CrMnO$_{4}$ (Cmmm), uniaxial [100] strain of -2.25%, laterally clamped by PET-OMat-S (machine-learned potential) => energy difference ΔE with respect to the unstrained lattice 7.051 meV per atom, applied uniaxial stress (σ > 0 for tension) -10.56 GPa
NaNbO$_{3}$ (sodium metaniobate) (R3m) by r2SCAN meta-GGA => crystal density 4.380 g/cm^3, cell length a 5.583 Å, cell parameter along the c axis 6.905 Å, average Na-site bond length (12 nearest neighbors) 2.813 Å; vs lab value: NaNbO3 (orthorhombic, Pbcm): density = 4.55 g/cm³
Mn$_{6}$SSe$_{4}$Te (P3m1) by AM05 (remark: doubtful: it includes the strain energy of another functional's geometry) => E$_{form}$ -0.10 eV/atom
Ba$_{2}$SrTi$_{3}$O$_{9}$ (Pmm2) by rigid-ion Morse (force field) (remark: doubtful) => cell volume per atom 12.6 Å3/atom
Ga$_{6}$PAs$_{2}$Sb$_{3}$ (Pm) by DFT (PBE) (remark: doubtful: it includes the strain energy of another functional's geometry) => E$_{form}$ -0.21 eV/atom
BaFe$_{2}$C$_{2}$O$_{7}$ (Cmcm) by PBE+U => cell volume per atom 14.4 Å3/atom
SnSi$_{3}$O$_{8}$ (C2) by rigid-ion Morse (force field) => cell volume per atom 14.8 Å3/atom
FeNiSiO$_{4}$ (Pnma) by r2SCAN meta-GGA => net magnetization 0.00 Bohr magnetons per atom
LiScBiNbO$_{6}$ (Pm) by WC (remark: doubtful: it includes the strain energy of another functional's geometry) => E$_{form}$ -2.52 eV/atom
CaCu5-type SrCu$_{5}$ (P6/mmm), (0001) biaxial strain, ε = -3% by DFT-LDA => electronic density of states near the Fermi level (within about 0.2 eV) 0.455 states/eV per atom, energy difference ΔE with respect to the unstrained lattice 10.38 meV per atom, average in-plane stress (tensile positive) -3.901 GPa
Y$_{2}$Co$_{5}$Si$_{4}$ (Cmce) by DFT (PBE) => cell volume per atom 14.5 Å3/atom
Au$_{4}$Pb$_{2}$P$_{3}$Sb (Cm) by PET-MAD-S 1.6 (machine-learned potential) => cell volume per atom 23.5 Å3/atom
InTaO$_{4}$ (indium orthotantalate) (Cmmm), lattice parameters set to InVO$_{4}$ values by DFT (PBEsol) => hole effective mass (harmonic mean over directions) 1.704 m_e
tetragonal PbTiO3 (P4mm), +1.5% uniaxial strain along [110] by SevenNet-0 (machine-learned potential) => cell volume per atom 14.2 Å3/atom; vs lab value: unstrained PbTiO3 (P4mm): volume = 12.66 Å³/atom (90 K, diffraction)
Hf$_{3}$Zr$_{4}$N$_{7}$ (C2/m), (100) biaxial strain, ε = +2% by DFT (PBE) => maximum first-shell bond length around nitrogen 2.357 Å, out-of-plane strain normal to (100) -1.536 %
CuBr$_{2}$ (copper dibromide) (P-3m1) by rev-vdW-DF2 (remark: without LO-TO splitting) => maximum zone-center phonon frequency (no LO-TO splitting) 159 cm⁻¹